crystal; space group; system; functional; result; lab value
Ac-Ni-Zn compound AcNiZn2; Cmcm, #63; -; DFT-r2SCAN; mean atomic volume 20.0 Å^3/atom; -
barium lanthanum oxide (BaLaO); P4/nmm, #129; compare: mixture; DFT-PBEsol; "V_0 (PBEsol) 36.46 Å^3/atom; E_f (PBEsol) -1.850 eV per atom; largest atomic magnetic moment calculated with the PBEsol functional 0.23 μB"; -
ilmenite-type sodium niobate; -; -; rev-vdW-DF2; mean atomic volume 12.9 Å^3/atom; volume = 12.83 Å³/atom (diffraction)
titanium oxide (Ti3O2); R-3c, #167; (01-12) face; DFT-r2SCAN; E_surf 1.99 J m⁻²; -